1. NaNbO3 (sodium niobate) (space group Fd-3m): r2SCAN meta-GGA crystallographic density Dx 3.86 g/cm³, atomisation energy per atom 5.83 eV atom⁻¹; vs expt.: NaNbO3 (lueshite, Pbcm): density 4.575 g/cm³ (X-ray density)
2. NaOH·2H2O (space group Cm): r²SCAN+rVV10 cell volume per atom 9.2 Å^3/atom
3. Mn(OH)Cl (space group Pnma): r²SCAN+U+rVV10 current spin polarization P (maximized over direction) 0.0 %, max. AM spin splitting 0.00 eV, average altermagnetic spin splitting 0.000 eV, altermagnetic (AM) stabilisation energy ΔE = min(E_non-AM) − min(EAM) -2.2 meV per magnetic atom
4. BiO2 (bismuth dioxide) (space group P42/mnm): PBEsol, harmonic PBEsol frequency of the lowest zone-center optical mode (imaginary given as negative) 76 cm^-1, highest Γ-point phonon frequency without LO-TO splitting (PBEsol) 451 cm^-1, PBEsol frequency of the softest cell-doubling mode (negative values denote imaginary modes) -287 cm^-1, most negative imaginary-mode wavenumber calculated with the PBEsol functional (0 if none) -287 cm^-1, maximum phonon frequency (PBEsol) 451 cm^-1
5. hcp hafnium (space group P63/mmc): DFT (PBE) cell volume per atom 22.5 Å^3/atom; vs expt.: volume 22.38 Å³/atom (diffraction)
6. Bi3InO5Te (space group Pc): r²SCAN+rVV10 crystallographic density Dx 8.77 g/cm³, energy relative to the most stable decomposition products 47 meV atom⁻¹, atomisation energy per atom 3.98 eV atom⁻¹
7. LaPtI (space group P4/nmm): DFT (PBE) crystallographic density Dx 7.72 g/cm³, energy relative to the most stable decomposition products 49 meV atom⁻¹, atomisation energy per atom 4.95 eV atom⁻¹, N(EF) 0.34 per eV per atom
8. NaNO2 (sodium nitrite) (space group Imm2): r²SCANh net magnetic moment μ 0.00 μ_B/atom
9. C-type aluminum metaphosphate: r²SCAN+rVV10 static dielectric constant ε0 5.5
10. Sn3Se2Br2 (space group C2/m): r²SCAN+rVV10 net magnetic moment μ 0.00 μ_B/atom
11. SrSi2O5 (space group C2/c), no spin: DFT (PBE) computed smallest direct band-gap energy Eg,dir 4.81 eV
12. URhAl (space group P-62m): r2SCAN meta-GGA site magnetic moment (max.) 2.02 μ_B, μ0M 0.00 T, modulus of the electron spin polarization P(EF) 0.0 %, ferromagnetic stabilization energy relative to the lowest competing magnetic order -21 meV per magnetic atom; vs expt.: ordered moment 0.94 μB (ZrNiAl type, for U, polarized neutron diffraction), saturation moment per atom 0.35 μB (single crystal, 2 K, SQUID magnetometry)
13. Mn3Cu3GeAs2 (space group P-62m): r2SCAN meta-GGA N(EF) 0.23 per eV per atom
14. Ag2PbSnI6 (space group R3): r²SCAN+rVV10 bulk modulus K 18 GPa
15. delta-uranium trioxide: r2SCAN meta-GGA crystallographic density Dx 6.69 g/cm³, atomisation energy per atom 6.72 eV atom⁻¹; vs expt.: density 6.69 g/cm³ (δ, cubic)
16. K5Na3S4 (space group I-42m): DD-r²SCANH computed energy band gap 4.76 eV
17. LiMnCrS4 (space group Imma): DFT (PBE) cell volume per atom 17.9 Å^3/atom
18. Ba3CoO4 (space group P21/m): r²SCAN+U net magnetic moment μ 0.38 μ_B/atom
19. Mn9Be5Si13 (space group I4mm): DFT (PBEsol) cell volume per atom 10.4 Å^3/atom
20. MnZr(BO3)2 (space group R-3): DFT (PBE) ΔHf -2.49 eV atom⁻¹
21. Rb2LiFeAs2 (space group P-4m2): r²SCAN+rVV10 crystallographic density Dx 4.24 g/cm³, energy relative to the most stable decomposition products 31 meV atom⁻¹, atomisation energy per atom 2.89 eV atom⁻¹
22. RbNaCdTe2 (space group I-4m2): r2SCAN meta-GGA ΔHf -0.97 eV atom⁻¹
23. Rb3NiO2 (space group P42/mnm): r²SCAN+rVV10 crystallographic density Dx 4.11 g/cm³, energy relative to the most stable decomposition products -34 meV atom⁻¹, atomisation energy per atom 3.33 eV atom⁻¹
24. NaCo2O4 (space group Pmm2): r²SCAN+U site magnetic moment (max.) 1.06 μ_B, μ0M 0.00 T, ferromagnetic stabilization energy relative to the lowest competing magnetic order -9 meV per magnetic atom; vs expt.: Na0.5CoO2 (alloy, Pmmn): ordered moment 0.34 μB (for Co, Co1 site (larger moment), low temperature, neutron diffraction)